First-principles data

[optB86b-vdW] TiLi2F6 (space group P-31m): V/N = 10.3 Å^3/atom [expt.: TiLi2F6 (P42/mnm): volume = 10.64 Å³/atom (diffraction)]
[GFN1-xTB (tight binding)] ordered Si0.5Sn0.5 (space group P63mc), -1.5% (0001) biaxial strain: V/N = 27.1 Å^3/atom
[hybrid DFT (HSE06)] V2RbCsN4 (space group F-43m): V/N = 17.5 Å^3/atom
[DFT (r2SCAN)] NbFeSb (space group F-43m): V/N = 17.3 Å^3/atom
[DFT (r2SCAN)] Mg2Y2LuIn (space group P-3m1), -0.75% biaxial strain in the (0001) plane: V/N = 26.0 Å^3/atom
[DFT-PBEsol] Pt2Mo (space group I4/mmm): V/N = 15.2 Å^3/atom [expt.: Pt2Mo (Immm): volume = 14.77 Å³/atom (diffraction)]
[PET-OMAD-S (machine-learned potential)] Pd2PtMg (space group P4/mmm): V/N = 14.9 Å^3/atom
[PET-MAD-S 1.6 (machine-learned potential)] ordered PbGe0.25Sn0.75 (space group Cmm2): V/N = 36.7 Å^3/atom
[DFT-PBEsol] RbNa2CuO2 (space group Pnnm): V/N = 17.8 Å^3/atom
[LDA+U] CaMgO2 (space group R-3m): V/N = 11.0 Å^3/atom
[PET-OMat-S+D3(BJ) (machine-learned potential)] Ga3In3S3TeSe2 (space group P31m): V/N = 26.1 Å^3/atom
[DFT-PBEsol] Ga5InPSb5 (space group P3m1): V/N = 28.0 Å^3/atom